Computed values

Within PBEsol, Lu2 Nb1 O16 Si4 Ta1 (space group P-4m2, #115) is found to have a hole mass (harmonic mean over directions) of 2.422 m_e, a shear modulus (Hill average) of 105.1 GPa, a Young's modulus (Hill average) of 272.5 GPa, a highest zone-centre vibration of the computed cell of 1079 cm⁻¹, an energy of mixing from LuSi2NbO8 and LuSi2TaO8 in the I-4m2 structure of -0.002 meV/atom and a Poisson's ratio (Hill average) of 0.297.

beta-lithium gallium oxide was studied in MACE-MPA-0 (machine-learned potential), where its volume equals 11.3 Å³/atom. Measurements on it find a volume of 10.75 Å³/atom (diffraction).

Within r2SCAN+rVV10, lonsdaleite germanium(10-10) (film thickness: 3.5 Å, termination: H) is found to have an ionization energy of 4.98 eV.

Within r2SCAN, a neutral O vacancy (Vac(O)) in rhombohedral vanadium trioxide (40-atom supercell) is found to have a density of states within about 0.4 eV of the Fermi level of 0.534 states/eV per atom, a spin polarisation near the Fermi level of 61.96 %, a net spin moment of the cell of 29.77 μB and a largest spin moment on one atom of 1.492 μB.

Hf1 Ni1 O3 (space group R-3, #148) was studied in PBEsol+U (remark: doubtful), where its mean electron mass equals 1.94 m_e.

Within rev-vdW-DF2, an isolated sheet of Se1 Te1 W1 (space group P63mc, #186) (1-layer) is found to have an energy of formation of -0.19 eV/atom.

Within LDA, aluminium niobate (AlNbO4) (space group Cmmm, #65) is found to have a volume of 10.0 Å³/atom.

C3 Nb1 Ta2(001) (space group Immm, #71) (9.4 Å thin film) was studied in PBE, where its work function equals 4.00 eV.